AlMnHg2O5 in Ima2, no. 46; PBE+U; magnetic moment per atom 0.44 μB per atom
Fe2RuBiO6 in R3, no. 146, (0001) biaxial strain, ε = +1%; AM05; magnetic moment per atom 0.10 μB per atom
CuGdSrSe3 in Pnma, no. 62; PBE+U; magnetic moment per atom 1.17 μB per atom
Sn6PrLu in P4/mmm, no. 123, +1.6% biaxial strain parallel to (001), zero out-of-plane strain; DFT (PBE); magnetic moment per atom 0.31 μB per atom
Pt4CoAl3 in P3m1; DFT (PBE); magnetic moment per atom 0.16 μB per atom
ordered FeS0.5Se0.5 in P2_1/m, no. 11; DFT (PBE); magnetic moment per atom 0.00 μB per atom
MnMgTe2 in Cm, no. 8; AM05; magnetic moment per atom 0.00 μB per atom
Cr2ZnO2Se2 in Cm, no. 8, ferromagnetically ordered; DFT (PBEsol); magnetic moment per atom 0.86 μB per atom
MnLu2GeTe5 in P3m1, no. 156, lattice fixed to that of Sc2MnGeTe5; DFT-LDA; magnetic moment per atom 0.54 μB per atom
NiCo6Ru in Pm, no. 6; DFT (PBEsol); magnetic moment per atom 1.26 μB per atom
Co3Fe3Si2 in R3m, no. 160; WC; magnetic moment per atom 1.30 μB per atom; vs expt.: Fe1.5Co1.5Si (alloy, Fm-3m): saturation moment per atom = 1.405 μB (1.8 K, SQUID magnetometry)
Fe2CoNiB4 in Pm, +1.8% shear strain between [001] and [010]; DFT (PBEsol); magnetic moment per atom 0.14 μB per atom